First-principles data

intermetallic AgAl in P63/mmc, no. 194 was studied in PW91, where its atomic volume equals 17.2 Å³/atom. Experimentally, AgAl (R-3m) has a volume of 17.18 Å³/atom (diffraction).
Within PBE, ordered Mg0.5Zn0.5O in P4/mmm, no. 123 is found to have a CBM effective mass of 0.24 m_0.
Within optB88-vdW, intermetallic CdIn in Fd-3m, no. 227 is found to have an atomic volume of 25.7 Å³/atom.
Within PBEsol, beryllium zinc selenide (BeZnSe2) in R3m, no. 160 (+0.5% isotropic strain within the (0001) plane) is found to have a perpendicular strain ε⊥ along the (0001) normal of -0.265 %.
Within PBE, B2 TiRu in Pm-3m (+1% biaxial strain in the (110) plane) is found to have an atomic volume of 14.9 Å³/atom. Measurements on unstrained TiRu (Pm-3m) find a volume of 14.47 Å³/atom (diffraction).
Within vdW-DF2, MoWCSi in Pmm2, no. 25 is found to have an atomic volume of 13.9 Å³/atom.
Within PBEsol, B11 AgZr is found to have a DOS within ~0.2 eV of EF of 0.562 states/eV per atom, an average electron speed at the Fermi level of 4.781 10⁵ m/s, a direction-averaged Drude plasma frequency of 4.625 eV, an ωp (basal plane) of 4.742 eV, an intraband plasma energy for polarisation parallel to the c axis of 4.380 eV and a ⟨ρλ⟩ (orientational average) of 12.57 10⁻¹⁶ Ω m².
HfNb2N3 in I4/mmm (on the lattice of HfZr2N3) was studied in r2SCAN, where its ρλ product along [001] equals 234.3 10⁻¹⁶ Ω m².
delta-titanium nitride was studied in PET-OMAD-S (machine-learned potential) (remark: without LO-TO splitting), where its highest Γ-point phonon frequency equals 534 cm^-1.
intermetallic TaW7 in Im-3m, no. 229 was studied in PBEsol, where its calculated density equals 19.21 g/cm3, its mean NN distance equals 2.741 angstrom, its unit-cell edge length a equals 6.331 angstrom, its mean W–neighbor distance (8 nearest neighbors) equals 2.741 angstrom and its mean Ta–neighbor distance (8 nearest neighbors) equals 2.741 angstrom.
Within PBEsol, TiTaW2 in P4/mmm is found to have an E_f of -0.01 eV atom⁻¹.
Within PBEsol, half-Heusler TiCoSb in F-43m (at 4 GPa) is found to have a unit-cell edge length a of 5.771 angstrom, a calculated density of 7.899 g/cm3, a mean NN distance of 2.499 angstrom, a minimum distance from Sb to its nearest neighbors of 2.499 angstrom, a largest Sb–ligand distance in the first coordination shell of 2.499 angstrom and a relative volume change of -2.385 %. When TiCoSb (C1b half-Heusler, F-43m) at ambient pressure is measured, a = 5.883 Å (X-ray powder diffraction).
Within PBEsol, hexagonal tungsten carbide in P-6m2, no. 187 (+2% isotropic strain within the (0001) plane) is found to have an atomic volume of 10.6 Å³/atom. In experiments on unstrained WC (P-6m2), the volume is 10.38 Å³/atom (diffraction).
Within PBEsol, ScAlN2 in R-3m is found to have an ε(0) of 31.4.
HgMgS2 in P3m1 was studied in PBEsol, where its E_f equals -0.79 eV atom⁻¹.
intermetallic NiIn2 in I4/mcm, no. 140 was studied in MACE-MPA-0 (machine-learned potential), where its C44 equals 27.75 GPa, its VRH Poisson's ratio equals 0.291, its polycrystalline longitudinal sound velocity equals 3.744 km/s, its isotropic aggregate VS equals 2.032 km/s and its Debye characteristic temperature from elastic data equals 253.5 K.
Within vdW-DF-C09, B11 TiAg in P4/nmm (remark: doubtful) is found to have an average electron speed at the Fermi level of 3.830 10⁵ m/s.
Within vdW-DF-C09, ordered MgTe0.5Se0.5 in Cm, no. 8 is found to have a CBM effective mass of 0.20 m_0.
Within LDA, TaN in P-62m (at 6 GPa) is found to have a DOS within ~0.2 eV of EF of 0.093 states/eV per atom.
Within PBE, hexagonal lithium peroxide in P63/mmc, no. 194 is found to have a CBM effective mass of 0.88 m_0.
Within PBEsol, ordered Ta0.5Nb0.5Al in Fm-3m, no. 225 (remark: doubtful: the cell is unstable against strain in DFT) is found to have a C11 of 7.19 GPa, a C12 of 231.3 GPa and a C44 of 52.47 GPa.
intermetallic CaPt5 in P6/mmm, no. 191 was studied in r2SCAN (remark: doubtful), where its room-temperature resistivity equals 17.2 uOhm cm.
rock-salt strontium sulfide in Fm-3m, no. 225 (uniaxial strain ∥ [001]: -1%) was studied in LAK, where its harmonic average of the effective mass of holes over crystal directions equals 0.602 m_0, its E_strained − E_unstrained equals 1.215 meV per atom and its uniaxial stress (+ tensile, − compressive) equals -1.239 GPa.
ordered Ga0.5Al0.5Sb in P-4m2, no. 115 was studied in PET-OMat-S (machine-learned potential), where its atomic volume equals 30.1 Å³/atom.